| Crystal | Symmetry | Method | Remark | Formation energy [eV/atom] | measured |
|---|---|---|---|---|---|
| tetragonal scheelite VBiO4 | - | PBE+D3 | - | -1.99 | - |
| hexagonal GaPtMn | P63/mmc | PET-OMATPES (a learned potential that was trained on r²SCAN), at its own relaxed structure and not DFT's | - | -0.71 | - |
| triclinic K2Mn(SO4)2·2H2O | P-1 | r²SCAN0 | - | -1.71 | K2Mn(SO4)2(H2O)2 (phase not stated): formation enthalpy = -743.7 kcal/mol (298 K) |
| CrB-type NbB | - | DFT-r2SCAN | - | -0.85 | - |
| monoclinic SmK3As2S8 | C2/c | PBE0 | - | -1.04 | - |
| CdCl2-type NiCl2 | - | r²SCAN+D3 | - | -1.11 | formation enthalpy = -305.33 kJ/mol, or -1.0549 eV/atom (298.15 K) |
| scheelite-type WPbO4 | - | vdW-DF2 | - | -2.29 | formation enthalpy = -268.1 kcal/mol (stolzite) |
| orthorhombic Ga2EuSe4 | Fddd | DFT-r2SCAN | - | -1.20 | - |
| full-Heusler VRu2Si | - | BEEF-vdW | - | -0.56 | - |
| As2O5 | P212121 | DFT-PBEsol | - | -1.18 | formation enthalpy = -221.1 kcal/mol, or -1.37 eV/atom (298 K) |
| Li2BeF4 | R-3 | DFT-PBE | - | -3.11 | formation enthalpy = -2274 kJ/mol (298 K) |
| potassium red bronze (Mo3KO9) | - | r²SCAN+D4 | - | -2.18 | - |
| cubic Al2CuO4 | Fd-3m | r²SCAN+D4 | - | -2.56 | formation enthalpy = -1824 kJ/mol (powder, DSC of the reaction with CO) |
| orthorhombic SnAg8Se6 | Pmn21 | HSE06, corrected for spin-orbit coupling | it relaxed far from the starting structure | -0.25 | formation enthalpy = -320.4 kJ/mol (EMF with Ag4RbI5 solid electrolyte) |
| cubic NaBrO3 | P213 | LAK | - | -0.66 | formation enthalpy = -343 kJ/mol (cubic, 298 K) |
| tetragonal NdTe2 | P4/nmm | r²SCAN0 | - | -1.60 | - |
| monoclinic Ga2O3 | - | DFT-r2SCAN | - | -2.07 | formation enthalpy = -1083.5 kJ/mol, or -2.2459 eV/atom (298 K) |
| tetragonal Ag5CsTe3 | P42/mnm | r²SCAN+rVV10 | - | -0.35 | - |
| cubic Ti2SrBaO6 | Fm-3m | DFT-PBE | - | -3.11 | - |
| natrotantite (Ta4Na2O11) | - | DFT-PBEsol | - | -2.81 | - |
| Sn4As3 | R-3m | r²SCAN, corrected for spin-orbit coupling | - | -0.05 | - |
| 1T-TiSe2 | - | AM05 | - | -1.12 | - |
| monoclinic WK2O4 | C2/m | B3LYP | - | -2.41 | formation enthalpy = -1581 kJ/mol |
| LaNi | Cmcm | revPBE+D3 | - | -0.27 | formation enthalpy = -49.6 kJ/mol, or -0.257 eV/atom (CrB type) |